First-principles data

Y2NbFeSi2 (P-4m2, tetragonal), substitutional Ru impurity at the Fe site, 1 of 4 replaced
functional: r²SCAN
electron spin polarization in an energy window around EF: -5.42 %
max. atomic spin moment ms: 2.829 Bohr magnetons

In3Al2P5 (Cm), (010) surface, 8.1 Å film
functional: r²SCAN+D4
ionization potential (IP): 5.69 eV

pyrite-type lead dioxide, substitutional Ga impurity at the Pb site, 1 of 8 replaced
functional: HSE
remark: doubtful: the moment doesn't fit the electron count, so bands are partly filled on this k-mesh
total spin moment ms of the cell: 1.25 Bohr magnetons
max. atomic spin moment ms: 0.207 Bohr magnetons

Cd3Hg2ZnTe6 (P1, triclinic), neutral interstitial F, 36-atom simulation cell, with respect to the elemental phases
functional: MS1
remark: doubtful: it includes the strain energy of another functional's geometry
formation energy: -1.87 eV

potassium manganese chloride (P4/mbm, tetragonal)
functional: r²SCAN
remark: not the ground state; doubtful
direction-averaged hole mass mh (harmonic mean): 0.740 m_0

TiMn2O6 (P-31m, trigonal), neutral Mn vacancy defect, 27-atom simulation cell, with respect to the elemental phases
functional: HSE
remark: not the ground state; doubtful: it includes the strain energy of another functional's geometry
formation energy: 10.99 eV

NiAg4Al5 (Pm, monoclinic), neutral Ni antisite on the Al site (site 1 of 5), 40-atom supercell
functional: optB86b-vdW
density of states N(E) averaged over approximately EF ± 0.4 eV: 0.308 states/eV per atom

La2Ni4AgP3 (P-4m2, tetragonal), neutral La antisite on the Ni site (site 1 of 3), 30-atom supercell
functional: r²SCAN+rVV10
density of states N(E) averaged over approximately EF ± 0.4 eV: 0.440 states/eV per atom

Ba4SrSn3O12 (Im-3m, cubic), neutral Sr antisite on the Ba site, 40-atom supercell
functional: GGA-PBEsol
density of states N(E) averaged over approximately EF ± 0.4 eV: 0.752 states/eV per atom

Mg3SSe2 (001) (Immm, orthorhombic), 11.4 Å thick layer
functional: r²SCAN+D4
CBM depth below vacuum: 3.35 eV

Sc6Te2Se (C2/m, monoclinic), neutral Sc vacancy defect (next to 2 Se), 27-atom simulation cell, with respect to the elemental phases
functional: HSE
remark: doubtful: it includes the strain energy of another functional's geometry
formation energy: 0.61 eV

WSn3S4Se4 (R3m, rhombohedral), substitutional P impurity at the S site (next to 3 Sn), 1 of 8 replaced
functional: HSE
remark: doubtful: the average over energy may be far from the value at the Fermi level itself, and can even change the other way
density of states N(E) averaged over approximately EF ± 0.4 eV: 0.356 states/eV per atom

Nb2CrFeRu2 (C2/m)
functional: SCAN+rVV10
remark: doubtful
density of states N(E) averaged over approximately EF ± 0.4 eV: 0.942 states/eV per atom
electron spin polarization in an energy window around EF: -11.62 %
max. atomic spin moment ms: 2.356 Bohr magnetons

FrTlCl3, slab model of the (110) surface, approx. thickness 8 Å, Br instead of the outermost Cl
functional: HSEsol
ionization potential (IP): 7.00 eV

LaTaN2O (Fmmm, orthorhombic)
functional: HSE
median photon energy of the optical transitions: 6.091 eV

Hf3Ti2C2N3 (Imm2, orthorhombic)
functional: PET-OMat-S (machine-learned potential)
isotropic shear modulus μ (Hill approximation): 162.8 GPa
Hill-averaged Young's modulus: 399.6 GPa
Hill-averaged Poisson ratio: 0.228
polycrystalline P-wave velocity: 6.691 km s⁻¹
polycrystalline shear wave velocity: 3.974 km s⁻¹
Debye temperature derived from elastic moduli: 585.0 K
observed: Hf3Ti2C2N3 (alloy, Fm-3m): Poisson's ratio 0.2 (sound velocity)